β-trisilicon tetranitride, starting from the P63 structure
functional: PBEsol
heat of formation: -1.26 eV per atom
experimental value: formation enthalpy = -828 kJ/mol (powder, 298.15 K, fluorine combustion calorimetry)

VZrS2Te2 (P-6m2)
functional: optB88-vdW
heat of formation: -0.80 eV per atom

Zr2W3N5 (R-3m, #166)
functional: PBE
heat of formation: -0.56 eV per atom

BST 50/50 (BaSrTi2O6) (R3m, #160)
functional: PBEsol
heat of formation: -3.24 eV per atom